MnP-type iron arsenide | LAK | largest single-site spin moment (m_max) 1.924 μB; vs measured: ordered moment = 0.5 μB (MnP type, for Fe, double-helical magnetic order)
PbGe4 (space group I-4m2), ε_biax = +3.6% in the (001) plane | PBEsol | a-axis lattice constant 4.330 Å | c lattice constant 28.95 Å | density ρ 6.092 g/cm3 | ⟨dNN⟩ 2.572 Å | d_min(Pb–first shell) 2.708 Å | largest Pb–ligand distance in the first coordination shell 2.710 Å
InGaAl2N4 (space group Cm), ε_biax = +1.6% in the (001) plane | PET-OMAD-S+D3(BJ) (machine-learned potential) | energy difference ΔE with respect to the unstrained lattice 5.691 meV/atom | mean in-plane normal stress in the tension-positive convention 4.772 GPa
Ge3Si7 (space group Cm), +1% biaxial strain in the (100) plane | PBE | hole effective mass (harmonic mean over directions) 0.171 m_0 | energy difference ΔE with respect to the unstrained lattice 2.372 meV/atom | mean in-plane normal stress in the tension-positive convention 1.760 GPa
tungsten phosphide (space group F-43m) | PBEsol | formation enthalpy 0.63 eV/atom
molybdenum trioxide, two-dimensional (2D) nanosheet, +0.75% in-plane biaxial strain | rSCAN | conduction band minimum below the vacuum level 6.91 eV
Ba2PbSb2 (space group Cmc21) | PBE0@PBE | calculated band gap 1.00 eV
InAl5P6 (space group P3m1) | PBEsol (remark: without LO-TO splitting) | maximum zone-center phonon frequency (no LO-TO splitting) 471 1/cm
ordered TiSi0.875Ge0.125 (space group P2/m), under uniaxial strain of +2.4% in the [100] direction, other dimensions fixed | PBE (remark: doubtful) | energy difference ΔE with respect to the unstrained lattice 3.367 meV/atom
NiCo3Si8 (space group Cmmm), ε_biax = -1.6% in the (010) plane | PBE | calculated band gap 0.00 eV
MnBiSbTe4, two-dimensional (2D) nanosheet, +2.4% in-plane biaxial strain | HSE06 | calculated band gap 0.94 eV
Sb2IrCoO6 (space group P4mm) | rev-vdW-DF2 | magnetic moment per atom 0.15 μB/atom
MoSn2 (space group P6222) | PET-OMat-S (machine-learned potential) | formation enthalpy 0.21 eV/atom
YZnGaO4 (space group R3m), ε_biax = +1.6% in the (10-10) plane | PBEsol | energy difference ΔE with respect to the unstrained lattice 3.992 meV/atom | mean in-plane normal stress in the tension-positive convention 3.649 GPa
3C-aluminum nitride, under uniaxial strain of +1.5% in the [111] direction, other dimensions fixed | GW (G0W0@PBE) | calculated smallest valence-to-conduction band gap at the same k-point 5.387 eV; vs measured: AlN (F-43m): smallest direct gap = 5.93 eV (film, spectroscopic ellipsometry)
ordered Si0.5Ge0.5 (space group Cm) | PBEsol | energy relative to the Pmma ordering 0.753 meV/atom